DFT results

At the GGA-PBEsol level, gamma-titanium monoaluminide shows an electronic DOS in a window of about ±0.2 eV centered on the Fermi energy of 0.899 states/eV per atom and a ⟨vF⟩ of 3.736 10⁵ m/s.

According to r²SCAN, the niobium tungsten titanium oxide NbWTi2O8 [Immm, No. 71] has an electronic DOS in a window of about ±0.4 eV centered on the Fermi energy of 0.506 states/eV per atom.

According to r²SCAN, AgCuAl3 [Cm] (+1.6% uniaxial strain along [100]) has a lattice parameter a of 8.946 Å, a unit-cell edge length b of 2.868 Å, a unit-cell parameter c of 6.888 Å, a mass density of 5.505 g/cc, a mean nearest-neighbour (NN) spacing of 2.645 Å and a min. Cu–1NN distance of 2.610 Å.

According to PBE+SOC, ordered AlP0.5As0.5 [R3m, No. 160] (same cell size and shape as Ga2PAs) has an electron effective mass m* of 0.32 m0.

At the DFT-LDA level, tetragonal BaO2 [I4/mmm] shows a computed minimum direct band gap of 2.034 eV.

According to PW91, tetragonal perovskite lead titanium oxide (+1.6% axial strain in the [001] direction) has a strain-induced change in total energy of 0.290 meV/atom and a stress along the uniaxial loading direction (positive for tension) of 0.485 GPa.

According to SevenNet-l3i5 (machine-learned potential), the manganese hafnium titanium oxide Mn2HfTiO6 [R3, No. 146] (remark: without LO-TO splitting) has a highest phonon wavenumber at q = 0 (without LO–TO splitting) of 730 cm^-1.

According to GGA-PBE, Pt2Ni6GeSi7 [Pm, No. 6] (under biaxial strain of -1% in the (001) plane) has a lattice parameter a of 5.266 Å, a unit-cell edge length b of 3.398 Å, a unit-cell parameter c of 11.71 Å, a mass density of 8.017 g/cc, a mean nearest-neighbour (NN) spacing of 2.322 Å and a min. Ge–1NN distance of 2.389 Å.

According to PBE+D3(BJ), Al3As2Sb [I-4m2, No. 119] (-0.75% axial strain in the [001] direction) has a mh* (harmonic average over directions) of 0.215 m0.

At the r²SCAN level, ordered SnSe1.25S0.75 [Cm, No. 8] (under biaxial strain of +2% in the (010) plane) shows a lattice parameter a of 13.40 Å, a unit-cell edge length b of 7.466 Å, a unit-cell parameter c of 7.847 Å, a mass density of 5.007 g/cc, a mean nearest-neighbour (NN) spacing of 2.652 Å and a min. S–1NN distance of 2.589 Å.

At the rSCAN level, the tin lead germanide SnPbGe2 [P-4m2, No. 115] (remark: doubtful) shows an electronic DOS in a window of about ±0.2 eV centered on the Fermi energy of 0.072 states/eV per atom.

Measurements on unstrained CeSb (field-aligned paramagnetic phase above the 1/3 plateau, Fm-3m) find a saturation moment per atom of 1 μB (single crystal, SQUID magnetometry). According to DFT-LDA, CeSb [Fm-3m] (-1% biaxial strain in the (001) plane) has a net magnetic moment μ of 0.51 μB per atom.